DFT results

NiCoGeSi (P21); SevenNet-l3i5 (machine-learned potential); average volume per atom 12 Å³ per atom
Al2In3PAs4 (Cm); PET-OMAD-S (machine-learned potential); average volume per atom 25 Å³ per atom
SnRbCsIBr5 (Imm2); LDA; average volume per atom 33 Å³ per atom
CoTi (Pm-3m); LDA (remark: doubtful); average volume per atom 12 Å³ per atom
Ni2Pt4IrCoSi8 (Cm); PBE; average volume per atom 14 Å³ per atom
Bi2NiPd (P-3m1); PBE; average volume per atom 22 Å³ per atom
Pb2SeS (P4/mmm); PET-OMAD-S (machine-learned potential); average volume per atom 27 Å³ per atom
HfAg2BaO4 (C2/m); MACE-MPA-0 (machine-learned potential); average volume per atom 19 Å³ per atom
ZnHgCdTe3 (Imm2); PET-OMat-S (machine-learned potential); average volume per atom 34 Å³ per atom
HgZnPt2Si4 (P-3m1); LDA; average volume per atom 17 Å³ per atom
SnGeSi (Imm2); PBEsol; average volume per atom 25 Å³ per atom
PdCs2I6 (I4/mmm); CHGNet 0.3.0+D3(BJ) (machine-learned potential); average volume per atom 39 Å³ per atom
L12 AuPd3 (Pm-3m); EAM (force field); average volume per atom 15 Å³ per atom
MoHfO5 (Pm); MACE-MPA-0 (machine-learned potential); average volume per atom 15 Å³ per atom
Hf2TeSO10 (Pmc21); PBE; average volume per atom 18 Å³ per atom
Cu2AlGaS4 (I-4); LDA; average volume per atom 18 Å³ per atom
Zn2PI (P3m1); PET-OMAD-S (machine-learned potential); average volume per atom 25 Å³ per atom
GaInAsN (Pmc21); PET-MAD-S 1.6 (machine-learned potential); average volume per atom 19 Å³ per atom
Si3Ge5 (P-43m); r2SCAN; average volume per atom 22 Å³ per atom
CaF2-type NiSi2; PET-OMat-S (machine-learned potential); average volume per atom 13 Å³ per atom [measured: volume = 13.17 Å³/atom (diffraction)]
SiGe3 (P-4m2); PET-OMat-S (machine-learned potential); average volume per atom 23 Å³ per atom
Al4Ni5Cu7 (P-43m); EAM (force field); average volume per atom 13 Å³ per atom
Te5Se3 (I4/mmm); rev-vdW-DF2; average volume per atom 30 Å³ per atom
Cu2O (Pn-3m); PET-OMat-S (machine-learned potential); average volume per atom 13 Å³ per atom [measured: volume = 12.97 Å³/atom (diffraction)]
Ir2AlGa (P4/mmm); LDA; average volume per atom 13 Å³ per atom
Al3Ga3As4P2 (P1); r2SCAN; average volume per atom 22 Å³ per atom
CdMgGe2P4 (I-4); PBEsol+D3; average volume per atom 22 Å³ per atom
AuAgMg2 (P4/mmm); PBEsol; average volume per atom 17 Å³ per atom
AlSiGeTaO8 (I-4m2); SevenNet-0 (machine-learned potential); average volume per atom 10 Å³ per atom
GaTl3Au2 (Fmm2); PBE; average volume per atom 25 Å³ per atom
In2Te5 (I4/m); PBEsol; average volume per atom 33 Å³ per atom [measured: In2Te5 (C2/c): volume = 35.19 Å³/atom (diffraction)]
Ta2O5 (C2/m); PBE; average volume per atom 19 Å³ per atom [measured: Ta2O5 (Pmmm): volume = 12.73 Å³/atom (diffraction)]